First-principles data

cubic Ni₃Nb (Pm3̄m), at 7.5 GPa; RPBE; density of states within about 0.2 eV of the Fermi level 1.601 states/eV per atom; mean Fermi velocity 1.605 10⁵ m/s; spin polarisation near the Fermi level 35.75 %; largest spin moment on one atom 0.278 μB
monoclinic CuAg₂Co (P2/m), +1.6% biaxial strain in the (010) plane; r2SCAN (remark: doubtful: the cells may be in different spin or electronic states, so their differences needn't come from the stated change); density of states within about 0.2 eV of the Fermi level 0.461 states/eV per atom; mean Fermi velocity 5.357 10⁵ m/s; spin polarisation near the Fermi level -40.89 %; largest spin moment on one atom 2.046 μB
half-Heusler MnIrSb, +1.5% biaxial strain in the (111) plane; PBEsol; density of states within about 0.2 eV of the Fermi level 0.465 states/eV per atom; mean Fermi velocity 4.120 10⁵ m/s; spin polarisation near the Fermi level 56.00 %; largest spin moment on one atom 3.240 μB; energy relative to the unstrained cell 5.619 meV/atom; mean in-plane stress, positive in tension 3.193 GPa
rhombohedral AlGaIn₂Se₆ (R3), +2.25% uniaxial strain along [0001], other dimensions held; PBE (remark: doubtful); density of states within about 0.2 eV of the Fermi level 0.016 states/eV per atom
tetragonal In₄Cu (I4/mmm); AM05; density of states within about 0.2 eV of the Fermi level 0.396 states/eV per atom
tetragonal Cu₂Mg (I4/mmm), -1.5% uniaxial strain along [100]; PW91; density of states within about 0.2 eV of the Fermi level 0.318 states/eV per atom; mean Fermi velocity 10.45 10⁵ m/s
CsCl-type RuAl; PBE; density of states within about 0.2 eV of the Fermi level 0.781 states/eV per atom; mean Fermi velocity 5.632 10⁵ m/s
siderite (iron(II) carbonate); PBE; density of states within about 0.2 eV of the Fermi level 0.900 states/eV per atom; spin polarisation near the Fermi level -100 %; largest spin moment on one atom 3.642 μB [measured: ordered moment 5 μB (calcite type, for Fe, neutron diffraction)]
tetragonal SnAs₂S₂Te₂ (I4̄m2); PW91; density of states within about 0.2 eV of the Fermi level 0.604 states/eV per atom
monoclinic ZnNSe₃ (C2/m); PBE+D3(BJ); density of states within about 0.2 eV of the Fermi level 0.242 states/eV per atom
monoclinic Sn₂Cu₃Ag₃ (Pm), -1.5% biaxial strain in the (001) plane; PBEsol; density of states within about 0.2 eV of the Fermi level 0.280 states/eV per atom; mean in-plane stress, positive in tension -2.357 GPa
trigonal PtVSSe₃ (P3m1); PBE+D3(BJ); density of states within about 0.2 eV of the Fermi level 0.461 states/eV per atom; spin polarisation near the Fermi level 76.57 %; largest spin moment on one atom 1.391 μB
PdAuSn8 (C222), -3% uniaxial strain along [010]; LDA; density of states within about 0.2 eV of the Fermi level 0.362 states/eV per atom; energy relative to the unstrained cell 4.968 meV/atom; uniaxial stress, positive in tension -2.310 GPa
orthorhombic TaZrSiGe (Pmm2), -0.5% biaxial strain in the (010) plane; PBE; density of states within about 0.2 eV of the Fermi level 0.416 states/eV per atom
WC-type niobium(III) nitride (P6̄m2), +1% biaxial strain in the (0001) plane, other dimensions held; LDA; density of states within about 0.2 eV of the Fermi level 0.129 states/eV per atom; energy relative to the unstrained cell 5.501 meV/atom; mean in-plane stress, positive in tension 8.191 GPa
orthorhombic CoSc₃B₂C₂ (Imm2), +0.5% biaxial strain in the (010) plane; PBEsol; density of states within about 0.2 eV of the Fermi level 0.645 states/eV per atom; energy relative to the unstrained cell 0.404 meV/atom; mean in-plane stress, positive in tension 1.165 GPa
MoTa₄S₁₀, freestanding sheet; PBE; density of states within about 0.2 eV of the Fermi level 0.505 states/eV per atom
hexagonal V₂Si (P6₃/mmc); LDA; density of states within about 0.2 eV of the Fermi level 1.135 states/eV per atom
ε-elemental iron; TPSS (remark: doubtful); density of states within about 0.2 eV of the Fermi level 1.233 states/eV per atom; mean Fermi velocity 3.560 10⁵ m/s
TiTaSiGe (Pmmm); rSCAN; density of states within about 0.2 eV of the Fermi level 0.435 states/eV per atom
hexagonal VScTe₄ (P6̄m2); r2SCAN; density of states within about 0.2 eV of the Fermi level 0.413 states/eV per atom; spin polarisation near the Fermi level 3.37 %; largest spin moment on one atom 1.232 μB
orthorhombic Tl₂Hf₃Mg₃ (Amm2); LAK; density of states within about 0.2 eV of the Fermi level 0.527 states/eV per atom
trigonal AlAuO₂ (P3m1); LDA+U (remark: doubtful); density of states within about 0.2 eV of the Fermi level 0.522 states/eV per atom
Pt3Ni3Ge2Si (Pm), -4.5% biaxial strain in the (001) plane; r2SCAN; density of states within about 0.2 eV of the Fermi level 0.241 states/eV per atom
alpha-elemental tin (Fd3̄m); PBEsol; density of states within about 0.2 eV of the Fermi level 0.069 states/eV per atom; shear modulus (Hill average) 21.73 GPa; Young's modulus (Hill average) 55.58 GPa; elastic constant C11 62.23 GPa; elastic constant C12 31.67 GPa; elastic constant C44 27.52 GPa [measured: C11 69 GPa (inelastic neutron scattering), C12 29 GPa (diamond), C44 36.2 GPa (gray tin); Sn (body-centred tetragonal, I41/amd): shear modulus 19 GPa, Young's modulus 55 GPa]
hexagonal manganese monotelluride (P6₃/mmc); PBE (remark: doubtful: the result may owe much to the strain of another method's geometry); density of states within about 0.2 eV of the Fermi level 0.361 states/eV per atom; mean Fermi velocity 3.215 10⁵ m/s; largest spin moment on one atom 3.739 μB [measured: ordered moment 4.62 μB (for Mn, at 2 K, by neutron diffraction, on a single crystal)]
tetragonal GaHg₂Ni₃ (P4/mmm); PBEsol; density of states within about 0.2 eV of the Fermi level 0.572 states/eV per atom
Sr2CuWO6 (I4/m), -3% uniaxial strain along [100]; PBE; density of states within about 0.2 eV of the Fermi level 0.097 states/eV per atom; spin polarisation near the Fermi level 38.41 %; largest spin moment on one atom 0.519 μB; energy relative to the unstrained cell 5.695 meV/atom; uniaxial stress, positive in tension -5.020 GPa [measured: Sr2CuWO6 (I4/m): ordered moment 0.57 μB (for Cu, at 3 K, by neutron diffraction, on a powder)]
monoclinic NiPd₂PtSi₄ (Pm), -1.6% biaxial strain in the (001) plane; PBE; density of states within about 0.2 eV of the Fermi level 0.297 states/eV per atom; energy relative to the unstrained cell 5.711 meV/atom; mean in-plane stress, positive in tension -3.954 GPa
Nb5S4 (I4/m); r2SCAN; density of states within about 0.2 eV of the Fermi level 0.503 states/eV per atom
YHf2Zr (Pmm2), +1.2% uniaxial strain along [001]; r2SCAN; density of states within about 0.2 eV of the Fermi level 0.785 states/eV per atom; mean Fermi velocity 2.978 10⁵ m/s; energy relative to the unstrained cell 1.357 meV/atom; uniaxial stress, positive in tension 1.341 GPa
MnRuCo2Pb2 (P-3m1); r2SCAN; density of states within about 0.2 eV of the Fermi level 0.457 states/eV per atom; spin polarisation near the Fermi level 12.70 %; largest spin moment on one atom 3.754 μB